Calculated properties

PET-OMat-S (machine-learned potential) predicts that hafnium(IV) nitride (space group C2/m) (-0.75% (001) biaxial strain) has a V/N of 13.1 Å3/atom. As measured, unstrained Hf3N4 (I-43d) has a volume of 10.75 Å³/atom (diffraction). EAM (force field) predicts that TiFeNiAl (space group F-43m) (remark: without LO-TO splitting) has a maximum zone-center phonon frequency (no LO-TO splitting) of 260 cm-1. HSE06 gives GaAlNP (space group P2221) (remark: doubtful: it includes the strain energy of another functional's geometry) an E_form of -0.54 eV atom⁻¹. MACE-MPA-0 (machine-learned potential) gives Nb7Au (space group P4/mmm) an E_form of -0.06 eV atom⁻¹. PET-OMat-S (machine-learned potential) gives Ca2Pd2Ru2SiGe3 (space group C2) an isotropic aggregate V_S of 2.814 km s⁻¹ and an elastic-constant Debye temperature T_D of 354.3 K. r²SCAN+D3(BJ) predicts that tin sesquioxide (space group P2_1/c) (-1.5% (001) biaxial strain) has a strain-induced change in total energy of 4.427 meV/atom and a half-trace of the in-plane stress tensor (compression negative) of -3.457 GPa. BLYP gives SrW2O6 (space group C2/m) (-1.5% biaxial strain in the (001) plane) a V/N of 14.7 Å3/atom. LDA gives Al4AsSb3 (space group P3m1) a softest optical mode frequency at q = 0 (negative if unstable) of 43.03 cm-1. r2SCAN predicts that CuZnAs (space group P6_3mc) (+1.6% (11-20) biaxial strain) has a strain perpendicular to the (11-20) plane of -1.303 %. LDA predicts that L12 trititanium aluminide (remark: doubtful) has a mean Fermi velocity ⟨v_F⟩ of 1.899 10⁵ m/s. r2SCAN predicts that Na2YSbO4 (space group P2/m) has a direction-averaged hole mass m_h (harmonic mean) of 0.989 m_e. HISS predicts that SrCrF6 (space group P312) has a net magnetic moment μ of 0.25 Bohr magnetons per atom. B3LYP predicts that FrCsPb2F6 (space group Fm-3m) (-0.8% (111) biaxial strain) (remark: without LO-TO splitting) has a maximum zone-center phonon frequency (no LO-TO splitting) of 408 cm-1. LDA predicts that Al2GeSe (space group I-42d) has an E_form of -0.34 eV atom⁻¹. LDA gives Mo2CrS2Se4 (space group P3m1) (-2% (0001) biaxial strain) (remark: not the ground state; doubtful) a strain-induced change in total energy of 11.71 meV/atom and a half-trace of the in-plane stress tensor (compression negative) of -5.167 GPa. r²SCAN+D3(BJ) predicts that BeZnIBr3 (space group P1) has an E_form of -1.14 eV atom⁻¹.